Benchmark for CsLu2Cu3Se5 (Cmcm)

Volume. In the lab it is 23.17 Å³/atom (diffraction). Calculations give 23.07 Å³/atom with r²SCAN and 22.6 Å³/atom with r2SCAN+rVV10.